When Al₂SeS (space group R3m, no. 160) (fixed Ga₂SeS cell) is calculated with HSE06@PBE, the computed lowest direct bandgap is 3.026 eV. We ran PET-OMat-S (machine-learned potential) on Sr₃SiSe (space group P3m1, no. 156) (remark: without LO-TO splitting) and found that its maximum zone-center phonon frequency (no LO-TO splitting) is 255 cm-1. When Sn₅Ge₃O₈ (space group Cm, no. 8) (1.5 GPa) is calculated with HSE06@PBE, the computed lowest direct bandgap is 2.522 eV. When InAl₅As₂Sb₄ (space group P3m1, no. 156) is calculated with PBEsol, the computed lowest direct bandgap is 0.335 eV. We ran PBE on GaInAl₂N₄ (space group P2/m, no. 10) and found that its computed band gap Eg is 1.44 eV. We ran PBE on aluminate sodalite Cd₄Al₆O₁₂S and found that its formation enthalpy is -2.34 eV per atom. We ran r²SCAN on MnFeCo6 (space group P4/mmm) (remark: doubtful: it includes the strain energy of another functional's geometry) and found that its formation enthalpy is 0.15 eV per atom. We ran PBEsol on Sn3HfO8 (space group R-3) and found that its volume is 11.5 Å^3/atom. When a free-standing 2D crystal of W₂Se₃S (+3% uniaxial strain along the shortest lattice vector) is calculated with PBE, the lattice parameter along the a axis is 6.766 Å, the b-axis lattice constant is 11.31 Å, the average nearest-neighbor distance is 2.480 Å, the thickness between the outermost atoms is 3.423 Å, the distance from tungsten to the closest atom in its first coordination shell is 2.406 Å and the maximum first-shell bond length around tungsten is 2.572 Å. In experiments on MgGeN2 (Pna21), the band gap is 4.28 eV (film, optical transmittance). We ran HSE06@PBE on orthorhombic MgGeN₂ ((001) in-plane biaxial strain of -3%, no out-of-plane cell relaxation) and found that its computed band gap Eg is 4.78 eV. When Cd₃ZnTe₂Se₂ (space group Cmm2, no. 35) (+0.75% axial strain in the [010] direction) is calculated with Stillinger-Weber (force field), the volume is 29.4 Å^3/atom. When MgZnW₂O₈ (space group P2, no. 3) (+2% isotropic strain within the (001) plane) is calculated with revPBE, the computed band gap Eg is 3.13 eV.